| Formula | Space group | System | measured | Theory | Remark | top zone-centre optical mode [cm⁻¹] |
|---|---|---|---|---|---|---|
| HfZrTi2Si8 | Cm | - | - | PET-OMAD-S (machine-learned potential) | without LO-TO splitting | 445 |
| fluorite CdF2 | - | - | highest zone-centre phonon 315 cm⁻¹ (300 K, Raman scattering) | DFT-PBE | without LO-TO splitting | 287 |
| strontium lanthanum tantalum oxide (Sr2LaTaO6) | R-3 | - | - | SevenNet-l3i5 (machine-learned potential) | without LO-TO splitting | 735 |
| cubic diamond (C) | - | +4.5% uniaxial strain along [001] | unstrained C (diamond, Fd-3m): highest zone-centre phonon 1332 cm⁻¹ (single crystal, Raman) | DFT-PBE | without LO-TO splitting | 1253 |
| barium lead tin oxide (Ba2PbSnO6) | P4/mmm | - | - | MACE-MPA-0 (machine-learned potential) | without LO-TO splitting | 636 |
| intermetallic TiZn | Pm-3m | at 9 GPa | - | DFT-PBE | without LO-TO splitting | 252 |
| rubidium lithium tantalum oxide (RbLiTa2O6) | R32 | - | - | DFT-PBE | without LO-TO splitting | 888 |
| intermetallic TaNbRu2 | P4/mmm | -3.6% biaxial strain in the (001) plane, other dimensions held | - | DFT-PBE | without LO-TO splitting | 223 |